According to SevenNet-l3i5 (machine-learned potential), NaUO$_3$ (sodium uranate(V)) (space group Pm-3m, cubic) has an E$_f$ of -2.80 eV/atom. In the lab, NaUO3 (Pnma) shows a formation enthalpy of -1495 kJ/mol (give or take 0.021, at 298 K, by solution calorimetry).

According to DFT (r2SCAN), intermetallic Mg$_3$Cu$_4$Sn (space group I4/mmm, tetragonal) has an E$_f$ of -0.06 eV/atom.

At the DFT-PBEsol level, Ti4TaCrC4 (space group P3m1) shows an E$_f$ of -0.59 eV/atom.

At the DFT (r2SCAN) level, SrPd$_3$Ge (strontium palladium germanide) (space group Imma, orthorhombic) shows an E$_f$ of -0.65 eV/atom.

According to MS0, CuAu-ordered copper thiogallate has an E$_f$ of -0.58 eV/atom.

At the DFT (r2SCAN) level, Mg3CrO6 (space group R3) shows an E$_f$ of -2.38 eV/atom.

At the DFT-PBEsol level, Mg$_2$LuWO$_6$ (magnesium lutetium tungsten oxide) (space group R3, rhombohedral) shows an E$_f$ of -2.71 eV/atom.

At the PET-OMAD-S (machine-learned potential) level, Cd$_3$Sn$_3$Se$_5$Te (space group C2/m, monoclinic) shows an E$_f$ of -0.42 eV/atom.

According to DFT-PBEsol, In$_2$Al$_3$P$_3$S$_3$ (space group Pmm2, orthorhombic) has an E$_f$ of -0.58 eV/atom.

At the DFT (r2SCAN) level, corundum-type Mg$_4$Ta$_2$O$_9$ (P-3c1 order with 67% unlike pairs) (remark: doubtful: it includes the strain energy of another functional's geometry) shows an E$_f$ of -3.08 eV/atom.

According to DFT-PBEsol, Nb$_7$Si (niobium silicide) (space group I4/mmm, tetragonal) has an E$_f$ of -0.10 eV/atom.

At the DFT-PBEsol level, Cs$_8$AgAuBr$_6$ (cesium silver gold bromide) (space group Immm, orthorhombic) shows an E$_f$ of -1.42 eV/atom.

At the DFT (r2SCAN) level, ordered Hf$_{0.5}$Zr$_{0.5}$C (space group P4/mmm, tetragonal) shows an E$_f$ of -1.12 eV/atom.

According to hybrid DFT (HSE06), Li$_3$N (trilithium nitride) (space group Pm-3m, cubic) has an E$_f$ of -0.40 eV/atom. In the lab, Li3N (P6/mmm) shows a formation enthalpy of -165 kJ/mol (298 K, Kubaschewski thermochemical tables).

According to PET-OMat-S (machine-learned potential), Mo2SSe3 (space group P1) (remark: doubtful: it includes the strain energy of another functional's geometry) has an E$_f$ of -0.59 eV/atom.

At the hybrid DFT (HSE06) level, Sb$_2$Se$_2$S (space group R3m, rhombohedral) (remark: doubtful: it includes the strain energy of another functional's geometry) shows an E$_f$ of -0.18 eV/atom.

According to hybrid DFT (HSE06), Cd$_2$Al$_2$O$_5$ (cadmium aluminum oxide) (space group R3m, rhombohedral) has an E$_f$ of -2.00 eV/atom.

At the RPA@r2SCAN level, Ni$_3$Si$_4$ (nickel silicide) (space group C2/m, monoclinic) shows an E$_f$ of -0.28 eV/atom.

At the DFT-PBEsol level, LaZrAs$_2$ (lanthanum zirconium arsenide) (space group R-3m, rhombohedral) shows an E$_f$ of -1.36 eV/atom.

At the DFT-PBEsol level, ErCuGe (erbium copper germanide) (space group P6$_3$/mmc, hexagonal) shows an E$_f$ of -0.67 eV/atom.

According to DFT (r2SCAN), Ag2CdSiO4 (space group I-4) has an E$_f$ of -1.48 eV/atom.

According to DFT (r2SCAN), CuInTe$_2$ (copper indium ditelluride) (space group Pmn2$_1$, orthorhombic) has an E$_f$ of -0.32 eV/atom. In experiments on CuInTe2 (I-42d), the formation enthalpy is -107.1 kJ/mol.

At the BEEF-vdW level, TaWTiS6 (space group Cm) (remark: doubtful: it includes the strain energy of another functional's geometry) shows an E$_f$ of -1.01 eV/atom.

At the SevenNet-0 (machine-learned potential) level, Hf2Nb3RuN6 (space group Amm2) shows an E$_f$ of -1.01 eV/atom.

According to DFT-PBEsol, GaAl$_4$N$_2$As$_3$ (space group R3m, rhombohedral) has an E$_f$ of -0.35 eV/atom.

At the DFT (r2SCAN) level, Fe$_2$CdSi (iron cadmium silicide) (space group P4/mmm, tetragonal) (remark: doubtful: it relaxed to a cell whose proportions differ from the given one's by over 8%) shows an E$_f$ of 0.14 eV/atom.

According to SevenNet-l3i5 (machine-learned potential), HfGeS$_4$ (space group I4$_1$/a, tetragonal) has an E$_f$ of -0.76 eV/atom.

At the revTPSS level, Rb$_2$NbBr$_2$I$_4$ (space group C2/m, monoclinic) (remark: doubtful: it includes the strain energy of another functional's geometry) shows an E$_f$ of -1.17 eV/atom.

At the DFT (r2SCAN) level, PdInF$_6$ (palladium indium fluoride) (space group P2$_1$/c, monoclinic) shows an E$_f$ of -2.12 eV/atom.

According to DFT (LDA), intermetallic TaNbCo$_5$Ni (space group P4/mmm, tetragonal) has an E$_f$ of -0.31 eV/atom.

At the vdW-DF-C09 level, intermetallic BaMg$_2$Au$_2$ (space group I4/mmm, tetragonal) shows an E$_f$ of -0.62 eV/atom.

At the LAK level, B$_2$Al$_2$NP$_3$ (space group P3m1, trigonal) shows an E$_f$ of -0.51 eV/atom.